Calculated properties

## CuIn2SnO6 (P-6m2), at 10 GPa
r2SCAN results
a: 3.482 Å
lattice constant c: 11.35 Å
density: 7.080 g/cm^3
average distance from each atom to its closest neighbor: 1.982 Å
shortest Cu–neighbor distance in the first coordination shell: 1.893 Å
maximum distance from Cu to its first-shell neighbors: 2.010 Å

## ZrTe<sub>2</sub>, atomically thin sheet, biaxial strain ε<sub>∥</sub> = +1.5%
PET-OMAD-S (machine-learned potential) results
min. optical phonon freq. at Γ (imag. as negative): 98.31 1/cm

## monoclinic Ga<sub>3</sub>PAs<sub>2</sub> (Cc)
PBE results
E<sub>f</sub>: -0.37 eV atom⁻¹

## orthorhombic BiSbO<sub>4</sub> (Pnna), under an applied pressure of 5 GPa
HSEsol results
computed band-gap energy: 4.30 eV

## Ga2MnGeTe5 (P3m1)
LDA results
remark: doubtful: it includes the strain energy of another functional's geometry
E<sub>f</sub>: -0.08 eV atom⁻¹

## lonsdaleite-type Sn
PBE results
incompressibility: 34 GPa
measured: Sn (I41/amd): bulk modulus 52.3 GPa

## rutile-type ZrO2 (P42/mnm)
PBEsol results
cell volume per atom: 12.9 Å3/atom
measured: ZrO2 (P21/c): volume 11.70 Å³/atom (diffraction)

## tetragonal ScNbO<sub>4</sub> (P-4m2)
HSE06 results
computed band-gap energy: 3.33 eV
measured: ScNbO4 (P2/c): optical gap 4.8 eV (from a fit with excitons, not a Tauc plot, at room temperature, by diffuse reflectance, on a powder)

## tetragonal CrCoAs (P4/nmm), biaxial ε<sub>∥</sub> = +4.5%, (001) plane
PBEsol results
D(E) averaged from about 0.2 eV below to about 0.2 eV above E<sub>F</sub>: 1.150 states/eV per atom
spin polarization near E<sub>F</sub>: 63.13 %
maximum site-projected spin moment: 2.024 μB

## hexagonal LaPt<sub>3</sub>Ga<sub>2</sub> (P6/mmm), biaxial ε<sub>∥</sub> = +3%, (0001) plane
MACE-MPA-0 (machine-learned potential) results
ΔE vs. the undeformed cell: 21.20 meV/atom
direction-averaged in-plane stress σ<sub>ip</sub> (positive for tension): 5.602 GPa

## rhombohedral AuBiSSe (R3m), under an applied pressure of 3 GPa
vdW-DF-cx results
m<sub>h</sub>* (harmonic average over directions): 0.595 m0

## InGaAl2Sb4 (indium gallium aluminum antimonide) (#1), Cm atomic arrangement with 46% mixed pairs
PET-MAD-S 1.6 (machine-learned potential) results
cell volume per atom: 30.6 Å3/atom

## IrCoAl2 (P4/mmm), +1% uniaxial strain along [110]
rSCAN results
D(E) averaged from about 0.2 eV below to about 0.2 eV above E<sub>F</sub>: 0.195 states/eV per atom
Fermi-surface average of v<sub>F</sub>: 6.806 10⁵ m/s
spin polarization near E<sub>F</sub>: 37.61 %
maximum site-projected spin moment: 0.571 μB

## wurtzite InAs (P63mc), +1.2% biaxial strain in the (11-20) plane
LDA results
out-of-plane strain normal to (11-20): -0.923 %

## monoclinic InB<sub>2</sub>AsBi<sub>2</sub> (Cm)
PBE results
D(E) averaged from about 0.2 eV below to about 0.2 eV above E<sub>F</sub>: 0.348 states/eV per atom

## orthorhombic FeZn<sub>2</sub>V<sub>2</sub>O<sub>8</sub> (Cmce)
r2SCAN results
maximum site-projected spin moment: 3.630 μB

## hexagonal InGaSe<sub>2</sub> (P-6m2)
r²SCAN+rVV10 results
cell volume per atom: 27.0 Å3/atom

## CuPt-ordered InGaP<sub>2</sub>, biaxial ε<sub>∥</sub> = +1.5%, (0001) plane
MACE-MPA-0+D3(BJ) (machine-learned potential) results
cell volume per atom: 23.6 Å3/atom

## hexagonal WSeS (P-6m2), -1.5% axial strain in the [11-20] direction
GFN1-xTB (tight binding) results
cell volume per atom: 17.7 Å3/atom

## beta-tin Si (I41/amd), -1% biaxial strain in the (001) plane
PET-OMAD-S (machine-learned potential) results
cell volume per atom: 14.9 Å3/atom
measured: unstrained Si (Fd-3m): volume 20.02 Å³/atom (298 K, diffraction)

## orthorhombic Cd<sub>3</sub>V<sub>2</sub>O<sub>7</sub> (Cmc2<sub>1</sub>)
PBE+U results
E<sub>f</sub>: -1.90 eV atom⁻¹

## In3PAsSb (Cm), +3% uniaxial strain along [100]
PBEsol results
cell volume per atom: 29.4 Å3/atom

## MgO (P4/mmm)
rev-vdW-DF2 results
cell volume per atom: 16.1 Å3/atom
measured: MgO (Fm-3m): volume 9.34 Å³/atom (300 K, diffraction)

## Lu4AlNbO10 (Cc), -1.2% biaxial strain in the (100) plane
PBE results
m<sub>h</sub>* (harmonic average over directions): 5.449 m0
ΔE vs. the undeformed cell: 1.796 meV/atom
direction-averaged in-plane stress σ<sub>ip</sub> (positive for tension): -1.696 GPa